Calculated properties

At the PET-MAD-S 1.6 (machine-learned potential) level, ZrScN₂ in No. 166 shows a second-order elastic constant C44 of 168.0 GPa, a Poisson's ratio (Voigt–Reuss–Hill average) of 0.202, a polycrystalline P-wave velocity of 8.513 km s⁻¹, an aggregate shear-wave velocity V_S of 5.200 km s⁻¹ and a θ_D from elastic constants of 752.8 K.

According to PET-OMat-S (machine-learned potential), Pt5Al3 in Cmmm has a modulus of rigidity (Hill average) of 79.80 GPa, a Hill-averaged Young's modulus of 211.0 GPa, a Poisson's ratio (Voigt–Reuss–Hill average) of 0.322, a polycrystalline P-wave velocity of 4.534 km s⁻¹, an aggregate shear-wave velocity V_S of 2.324 km s⁻¹ and a θ_D from elastic constants of 315.4 K.

According to HSE, AlInPt₂Ag₄ in No. 187 has a computed band-gap energy of 0.00 eV.

At the r²SCAN level, GaY in No. 63 shows a density of electronic states g(E) within roughly 0.2 eV on either side of the Fermi level of 0.735 states/eV per atom.

According to r2SCAN+D4, CaHP in No. 62 has a V/N of 17.6 Å³/atom.

According to GGA-PBEsol, Lu₂NBi in No. 129 (remark: without LO-TO splitting) has a highest-frequency Γ mode without LO–TO splitting of 522 1/cm.

At the r²SCAN level, ZnAgSr₂ in No. 225 shows a V/N of 29.5 Å³/atom.

According to HSE12s, AlRuSr₂O₆ in No. 225 (remark: not the ground state) has a lowest optical phonon frequency at Γ (imaginary shown as negative) of 57.71 1/cm.

At the PET-OMat-S (machine-learned potential) level, A15 Fe in Pm-3n (remark: without LO-TO splitting) shows a highest-frequency Γ mode without LO–TO splitting of 359 1/cm.

According to GGA-PBEsol, V₂Cs₂TeSSe₄ in No. 1 has an aggregate shear-wave velocity V_S of 1.334 km s⁻¹ and a θ_D from elastic constants of 142.0 K.

According to PBEsol+SOC, Mn₄Mo in No. 87 (remark: doubtful) has a density of electronic states g(E) within roughly 0.2 eV on either side of the Fermi level of 1.620 states/eV per atom, a highest spin moment of any atom of 2.823 Bohr magnetons and a largest magnitude of the atomic orbital moment μ_L of 0.009 Bohr magnetons.

According to r²SCAN, Al₄P₂AsSb in No. 160 (biaxial ε_∥ = +3%, (0001) plane) has a V/N of 24.2 Å³/atom.

At the LDA level, Au₄SrP₂ in No. 166 shows a V/N of 18.9 Å³/atom.

At the GGA-PBEsol level, GaAlAu₄Mg₂Ca₂ in No. 21 (biaxial ε_∥ = -3%, (010) plane) shows a lowest optical phonon frequency at Γ (imaginary shown as negative) of 29.45 1/cm.

According to GGA-PBEsol, PdNb₅ in No. 65 (biaxial ε_∥ = +1%, (010) plane) (remark: without LO-TO splitting) has a highest-frequency Γ mode without LO–TO splitting of 232 1/cm.

At the HSE level, niobium trialuminide in No. 123 shows a V/N of 16.6 Å³/atom.

According to r²SCAN, GaAlBaB₂O₇ in No. 146 (uniaxially strained by +2.4% along [112̄0], zero transverse strain) (remark: without LO-TO splitting) has a highest-frequency Γ mode without LO–TO splitting of 1281 1/cm.

At the GGA-PBEsol level, BaMg2Zn in R3m shows a V/N of 29.8 Å³/atom.

According to r²SCAN, wurtzite carborundum has a cell parameter a of 3.075 Å, a unit-cell parameter c of 5.048 Å, a theoretical density of 3.220 g cm⁻³, a mean nearest-neighbour distance of 1.883 Å, a shortest bond length from Si to its first coordination sphere of 1.883 Å and a longest Si bond length in the first coordination shell of 1.897 Å. As measured, it has a = 3.081, c = 5.039 Å (α, wurtzite) and a density of 3.2 g/cm³ (2H wurtzite, single crystal, X-ray density, X-ray diffraction).

According to r2SCAN+rVV10, Be₃HgS₂Te₂ in No. 160 has a V/N of 21.2 Å³/atom.

According to r²SCAN, CuTaHf in No. 129 has a density of electronic states g(E) within roughly 0.2 eV on either side of the Fermi level of 1.148 states/eV per atom, a Drude plasma energy ħω_p averaged over directions of 3.817 eV, an intraband plasma energy for polarisation parallel to the basal plane of 4.279 eV, a bulk resistivity × MFP, directional mean of 10.39 10⁻¹⁶ Ω m², a ρλ perpendicular to the c-axis of 8.217 10⁻¹⁶ Ω m² and a bulk resistivity × MFP, c direction of 22.01 10⁻¹⁶ Ω m².

According to r²SCAN, HfTe in No. 109 (under +2.25% shear between [110] and [001]) (remark: without LO-TO splitting) has a highest-frequency Γ mode without LO–TO splitting of 183 1/cm.

According to r²SCAN, Sn₅S₃Se₂ in No. 12 has a lowest optical phonon frequency at Γ (imaginary shown as negative) of -69.10 1/cm.

According to r²SCAN, NiPd₄ in No. 139 (uniaxial strain ε = +2% along [110]) has a density of electronic states g(E) within roughly 0.2 eV on either side of the Fermi level of 1.035 states/eV per atom, a spin polarization near the Fermi level of -60.12 %, a highest spin moment of any atom of 1.108 Bohr magnetons, an energy difference ΔE with respect to the unstrained lattice of 2.197 meV/atom and an axial stress under uniaxial loading (tensile positive) of 2.504 GPa.

At the LDA level, Ca3Al2Se6 in R3 shows an electron effective mass m* of 0.26 m_e.

At the r²SCAN level, NbZrF₆ in No. 225 (remark: doubtful: the cells may be in different spin or electronic states, so their differences needn't come from the stated change; without LO-TO splitting) shows a highest-frequency Γ mode without LO–TO splitting of 514 1/cm.

According to LDA, Ag₂AsPN₄ in No. 82 has an average ε_∞ of 6.637 and a long-wavelength refractive index n_∞ averaged over polarisation directions of 2.576.

According to GGA-PBEsol, Sn₂V₆O in No. 225 has a ΔH_f of -0.46 eV atom⁻¹.

According to PBEsol+D3(BJ), AgLi₂PS₄ in No. 121 has a ΔH_f of -0.77 eV atom⁻¹.

According to GFN1-xTB (tight binding), zinc-blende copper monoiodide (1 GPa) has a V/N of 29.2 Å³/atom. As measured, CuI (F-43m) at ambient pressure has a volume of 27.74 Å³/atom (diffraction).

At the mBEEF level, ZrSi₃Ge₄ in No. 160 shows a computed band-gap energy of 0.49 eV.

According to GGA-PBEsol, HfSn₂SiO₈ in No. 12 has a static dielectric constant of 30.6.